| Compound | Symmetry | System | experiment | Functional | Remark | Result |
|---|---|---|---|---|---|---|
| La2CoO4 | I4/mmm, No. 139 | biaxially strained by -1.2% in the (001) plane | - | DFT (PBEsol) | - | out-of-plane strain normal to (001) 1.034 % |
| TaNbCN | Cm | -3.6% uniaxial strain along [010] | - | MACE-MPA-0 (machine-learned potential) | - | volume per atom 10.9 Å3/atom |
| Ba2TiSnO6 | Pmm2, No. 25 | - | - | GW (G0W0@PBEsol) | - | calculated energy band gap 3.20 eV |
| Bi4Te2Se | R-3m, No. 166 | - | - | PET-MAD-S 1.6 (machine-learned potential) | - | formation energy -0.26 eV/atom |
| A15 V3Sn | Pm-3n, No. 223 | biaxially strained by +1% in the (001) plane | unstrained V3Sn (A15, Pm-3n): band gap = 0 eV (a metal, no gap) | DFT (r2SCAN) | - | calculated energy band gap 0.00 eV |
| cubic AlP | - | +1.5% uniaxial strain parallel to [001] | - | PET-MAD-S 1.6+D3(BJ) (machine-learned potential) | - | volume per atom 20.3 Å3/atom |
| rutile GeO2 | P42/mnm | - | volume = 9.21 Å³/atom (diffraction) | DFT (r2SCAN) | doubtful: the cell isn't fully relaxed | volume per atom 9.3 Å3/atom |
| ScCu | Pm-3m | on the lattice of ScAg | - | DFT (PBE) | - | C44 29.46 GPa; Poisson's ratio from the Hill-averaged bulk and shear moduli 0.222; longitudinal sound speed in the polycrystalline material 4.236 km/s; polycrystalline shear wave velocity 2.533 km/s; Debye characteristic temperature from elastic data 305.9 K |
| hcp Ti | - | biaxially strained by +1% in the (0001) plane | - | PET-MAD-S 1.6 (machine-learned potential) | - | lowest optical-branch frequency at the BZ center (negative for an imaginary mode) 114.8 cm⁻¹ |
| LiZn2 | P6/mmm, No. 191 | - | - | DFT (PBEsol) | - | lowest optical-branch frequency at the BZ center (negative for an imaginary mode) -35.26 cm⁻¹ |
| SiO2 | P6_422, No. 181 | biaxially strained by -1.6% in the (0001) plane | unstrained SiO2 (P6222): volume = 13.23 Å³/atom (diffraction) | DFT (r2SCAN) | - | volume per atom 13.5 Å3/atom |
| MoW3S8 | Imm2, No. 44 | biaxially strained by -3% in the (010) plane | - | PBE+D3(BJ) | doubtful | conduction-band effective mass 0.44 mₑ |